First-principles data

We ran PBEsol+D3 on 2H-silver aluminum oxide and found that its volume per atom is 10.8 Å³/atom. Measurements on it find a volume of 11.09 Å³/atom (diffraction).

When ordered CuBS₁.₅Se₀.₅ (#7) (ε = +3% along [100], all other strain components zero) is calculated with r²SCAN, the median optical transition energy E_med is 5.605 eV, the E(ε) − E(0) is 8.344 meV atom⁻¹ and the uniaxial normal stress (compression negative) is 6.042 GPa.